LaYGa₂O₆ (P4/mmm) (P = 12 GPa) was studied in SevenNet-l3i5 (machine-learned potential), where its volume equals 11.0 Å^3/atom.

ScYN2 (R-3m) was studied in PET-OMat-S (machine-learned potential), where its volume equals 13.1 Å^3/atom.

Na₃SI (Pm3̄m) (relaxed from Pm-3m) was studied in PW91, where its volume equals 30.3 Å^3/atom.

Within optB88-vdW, HgGe₂SnTe₅ (P3m1) is found to have a volume of 30.8 Å^3/atom.

Within DFT (PBE), In₄S₅Se (C2) (+0.8% equibiaxial strain in (010)) is found to have a volume of 23.6 Å^3/atom.

Os₂Hg₂O₇ (Fd3̄m) was studied in DFT (PBE), where its volume equals 12.7 Å^3/atom.

dhcp aluminum (P = 6 GPa) was studied in optB88-vdW, where its volume equals 15.5 Å^3/atom. Experiment gives Al (Fm-3m) at ambient pressure a volume of 16.41 Å³/atom (diffraction).

LiBaH3 (Pm-3m) was studied in PBE+D4, where its volume equals 12.4 Å^3/atom.

Within rev-vdW-DF2, WMo₃O₁₂ (Pm) (+1.5% equibiaxial strain in (001)) is found to have a volume of 12.8 Å^3/atom.

Ta₄B₃ (R3m) was studied in DFT (PBE), where its volume equals 13.4 Å^3/atom.

B20 RuGe (uniaxially strained by -2% along [110]) was studied in PET-MAD-S 1.6 (machine-learned potential), where its volume equals 14.3 Å^3/atom.

Within MACE-MPA-0 (machine-learned potential), Cu₂CdSnO₄ (P312) (+1% equibiaxial strain in (101̄0)) is found to have a volume of 14.7 Å^3/atom.